DFT results

formula	space group	system	method	remark	result	measured
W4SrGe	Pmma	-	r2SCAN	-	V/N 20.9 Å³ per atom	-
Be4As2S	I-4m2	-	HSE06	-	theoretical Eg 1.49 eV	-
BiKS	P-3m1	-	HSE06 with spin-orbit coupling	-	theoretical Eg 0.66 eV	-
m-ZrO2	-	-	AFQMC on cohesion (against r²SCAN)	-	auxiliary-field quantum Monte Carlo correction to the cohesive energy 0.14 eV per atom	-
Au2BaS2	I41/amd	-	r2SCAN	-	net magnetic moment μ 0.00 μB per atom	-
Mo4B	P42/mnm	-	r2SCAN	-	enthalpy of formation -0.15 eV per atom	-
RuTi2O6	P21/c	transition: Néel	r²SCAN+U fit to orders, Monte Carlo	-	Néel point from a spin-model fit to magnetic orders 203 K	-
SnCu3O5	P1	-	r²SCAN+rVV10	-	net magnetic moment μ 0.00 μB per atom	-
Mn2La3N5	Immm	-	HSE06	-	HSE06 band gap 0.49 eV	-
Si3S7	P1	-	r²SCAN+rVV10	-	density 2.17 g/cm3; signed distance to the hull of all other phases (positive above) 8 meV per atom; crystal binding energy relative to isolated atoms 4.27 eV per atom	-
anti-Ruddlesden–Popper Ba4As2O	I4/mmm	(0 0 1) facet	r²SCAN+rVV10	-	IP 2.78 eV	-
Ti3SiO6	P-1	-	r²SCAN+U	-	density 4.12 g/cm3; signed distance to the hull of all other phases (positive above) 32 meV per atom	-
AlNiMn6Hf2Sc2	P-3m1	-	r2SCAN	-	net magnetic moment μ 0.00 μB per atom	-
Cd7CoCr22S40	Cm	(001) surface	r2SCAN	-	γ_surf 1.02 J m-2	-
TiNi5Ge	Amm2	-	r2SCAN	-	enthalpy of formation -0.36 eV per atom	-
CrFeMnLaN4	I-4	-	r2SCAN	-	V/N 12.2 Å³ per atom	-
ReTaLaO6	P-4n2	-	r2SCAN	-	density 8.29 g/cm3; signed distance to the hull of all other phases (positive above) 142 meV per atom; crystal binding energy relative to isolated atoms 6.81 eV per atom	-
IrCoMnSi	F-43m	(1 1 0) facet	r2SCAN	-	γ_surf 2.08 J m-2	-
CuO	C2/c	-	r²SCAN+U+rVV10	-	V/N 9.6 Å³ per atom	CuO (Cc): volume = 10.16 Å³/atom (diffraction)
Li2NiFe2O5	C2/c	-	r²SCAN+U	-	shear modulus μ 99 GPa; Young's modulus 245 GPa	-
PtSiSb2	P4/mmm	-	r²SCAN+rVV10	-	density 8.49 g/cm3; signed distance to the hull of all other phases (positive above) 240 meV per atom; crystal binding energy relative to isolated atoms 4.29 eV per atom; electronic DOS g(EF) 0.39 per eV per atom	-
Cu3SF	Pnma	-	r²SCAN+rVV10	-	density 6.22 g/cm3; signed distance to the hull of all other phases (positive above) 102 meV per atom; crystal binding energy relative to isolated atoms 3.86 eV per atom	-
α-Ni2P2O7	-	-	r²SCAN+U	-	V/N 10.8 Å³ per atom	-
Ti3Fe3Ir3Ga2Ge	Imm2	-	r2SCAN	the magnetic order is undecided	largest atomic magnetic moment 1.61 μ_B; magnetisation μ0M 0.03 T; absolute spin polarisation at the Fermi level 31 %	-
InAlNbTe5	P-1	-	r²SCAN+rVV10	the magnetic order is undecided	net magnetic moment μ 0.06 μB per atom	-
pyrochlore Os2Cd2O7	-	-	HSE06	-	theoretical direct gap Eg^dir 1.67 eV	smallest direct gap = 0.15 eV (cubic pyrochlore, single crystal, optical conductivity)
KVO3	Pbcm	-	G₀W₀@r²SCAN	-	theoretical direct–fundamental quasiparticle gap difference (G₀W₀, electron–hole interaction neglected) 0.00 eV	-
kesterite ZnAg2SiS4	-	-	r²SCANh	-	net magnetic moment μ 0.00 μB per atom	-
GaMnB	I4/mmm	-	r2SCAN	-	net magnetic moment μ 0.00 μB per atom	-
Zr2NiO5	P2/m	-	r²SCAN+U	-	enthalpy of formation -3.00 eV per atom	-
Cd2HgTe3	Imm2	-	HSE06 with spin-orbit coupling	-	theoretical Eg 0.64 eV	-
AlZn2AgTe4	I-42m	-	r²SCAN+rVV10	-	B0 51 GPa	-